{"compound": "6H-SiC", "experiment": "electron mass 0.61 m_e (6H)", "method": "DFT (PBEsol)", "CBM effective mass [m_e]": 0.49}
{"compound": "LaPb3", "space_group": "Pm-3m", "method": "DFT (PBE)", "mean density of states in a window of roughly ±0.2 eV centred on EF [states/eV per atom]": 0.641, "VRH shear modulus G [GPa]": 17.28, "polycrystalline Young's modulus (Hill) [GPa]": 46.13, "C11 [GPa]": 60.49, "C12 [GPa]": 39.45, "C44 [GPa]": 24.12}
{"compound": "Pd3In2MnO8", "space_group": "P-1", "method": "r2SCAN meta-GGA", "largest atomic spin magnetic moment [μB]": 3.810}
{"compound": "AgBiSeTe", "space_group": "R3m", "method": "DFT (PBEsol)", "volume [Å³/atom]": 31.8}
{"compound": "FeCo3PtNi3", "space_group": "Pmm2", "method": "DFT (PBE)", "magnetization M [μB/atom]": 1.26}
{"compound": "L12 Fe3Ni", "space_group": "Pm-3m", "method": "DFT (PBEsol)", "remark": "doubtful", "magnetization M [μB/atom]": 1.86}
{"compound": "Ba2PbSn3O9", "space_group": "P4/mmm", "method": "DFT (PBEsol)", "ρ [g/cm³]": 7.855, "average nearest-neighbor distance [Å]": 2.218, "a-axis lattice constant [Å]": 4.107, "c lattice constant [Å]": 12.31, "Sn-site bond length averaged over the 6 nearest neighbours [Å]": 2.053}
{"compound": "Bi3AsO7", "space_group": "P-1", "system": "+1% biaxial strain in the (001) plane", "method": "DFT (PBE)", "first-shell As bond distance (max.) [Å]": 1.980, "out-of-plane strain normal to (001) [%]": -0.570}
{"compound": "GaAl2As3", "space_group": "P3m1", "method": "DFT (PBEsol)", "volume [Å³/atom]": 22.9}
{"compound": "Tl2SnCl6", "space_group": "Fm-3m", "experiment": "a = 9.99 Å (K2PtCl6 type (J1_1))", "method": "DFT (PBE)", "a-axis lattice constant [Å]": 10.28, "ρ [g/cm³]": 4.531, "average nearest-neighbor distance [Å]": 2.729}
{"compound": "Ga5PSb4", "space_group": "Imm2", "method": "PBEsol+D3", "ΔEf [eV/atom]": -0.15}
{"compound": "ZrTi4N5", "space_group": "R-3m", "system": "-1% uniaxial strain along [0001]", "method": "DFT (PBEsol)", "mean strain normal to the load axis [%]": 0.291}
{"compound": "SbSe3", "space_group": "P4/mmm", "system": "+5.4% shear strain between [001] and [100]", "method": "DFT (PBEsol)", "remark": "doubtful", "Fermi-surface average of vF [10⁵ m/s]": 10.53}
{"compound": "CaAl2ZrO6", "space_group": "R32", "system": "at 1.5 GPa", "method": "rigid-ion Morse (force field)", "volume [Å³/atom]": 9.9}
{"compound": "AlGaP2S8", "space_group": "C2", "method": "DFT (PBEsol)", "lowest zone-centre optic mode frequency (negative when imaginary) [1/cm]": 56.71}
{"compound": "ilmenite-type ZnSiO3", "space_group": "R-3", "method": "HSE06 hybrid DFT", "calculated E_gap [eV]": 5.90}
{"compound": "TiO2", "space_group": "P6222", "experiment": "TiO2 (phase not stated): band gap 3.0 eV (bulk)", "method": "AM05", "calculated E_gap [eV]": 3.34}
{"compound": "Ni4GeSi3", "space_group": "Pm", "method": "PET-OMat-S (machine-learned potential)", "B0 [GPa]": 156}
{"compound": "HfTa3NbC5", "space_group": "I4mm", "system": "+1.5% biaxial strain in the (100) plane", "method": "DFT (PBEsol)", "mean density of states in a window of roughly ±0.2 eV centred on EF [states/eV per atom]": 0.313, "strain energy per atom [meV/atom]": 10.20, "mean in-plane stress (negative in compression) [GPa]": 9.527}
{"compound": "Ru", "method": "r2SCAN meta-GGA", "remark": "without LO-TO splitting", "ω_max(Γ) [1/cm]": 260}
{"compound": "Cr4N", "space_group": "P-43m", "method": "DFT (PBE)", "mean density of states in a window of roughly ±0.2 eV centred on EF [states/eV per atom]": 1.542}
{"compound": "TiTaSi2", "space_group": "P-6m2", "system": "-3.6% biaxial strain in the (010) plane", "method": "DFT-LDA", "volume [Å³/atom]": 14.9}
{"compound": "B2 TiCu", "space_group": "Pm-3m", "experiment": "TiCu (amorphous): density 6.25 g/cm³", "method": "DFT (PBEsol)", "a-axis lattice constant [Å]": 3.036, "ρ [g/cm³]": 6.614, "average nearest-neighbor distance [Å]": 2.629}
{"compound": "perovskite KZnF3", "method": "DFT (PBE)", "calculated minimum direct energy gap [eV]": 5.233}
{"compound": "CsMnBO3", "space_group": "P213", "method": "r2SCAN meta-GGA", "magnetization M [μB/atom]": 0.00}
{"compound": "PtPdNi2Si4", "space_group": "Pm", "system": "+2.4% biaxial strain in the (100) plane", "method": "DFT (PBEsol)", "volume [Å³/atom]": 13.7}
{"compound": "SnZrNb2S8", "space_group": "P3m1", "system": "-0.8% biaxial strain in the (0001) plane", "method": "r²SCAN+D3(BJ)+SOC", "mean density of states in a window of roughly ±0.4 eV centred on EF [states/eV per atom]": 0.320}
{"compound": "TaMo5", "space_group": "P2/m", "method": "DFT (PBEsol)", "mean density of states in a window of roughly ±0.2 eV centred on EF [states/eV per atom]": 0.495}
{"compound": "hcp Mg", "space_group": "P63/mmc", "system": "-1.5% biaxial strain in the (10-10) plane", "method": "MEAM (force field)", "strain energy per atom [meV/atom]": 2.355, "mean in-plane stress (negative in compression) [GPa]": -1.110}
{"compound": "ZrSnSSe3", "space_group": "P3m1", "system": "+2% biaxial strain in the (0001) plane, other dimensions held", "method": "PBE+D3(BJ)", "average nearest-neighbor distance [Å]": 2.680, "minimum first-shell coordination distance d_min of Se [Å]": 2.727, "first-shell Se bond distance (max.) [Å]": 2.730}
{"compound": "Bi", "space_group": "P4/nmm", "experiment": "Bi (R-3m): volume 35.07 Å³/atom (78 K, diffraction)", "method": "optB88-vdW", "volume [Å³/atom]": 35.0}
{"compound": "Sn3Ge5", "space_group": "Pm", "system": "at 1 GPa", "method": "vdW-DF-cx", "volume [Å³/atom]": 27.7}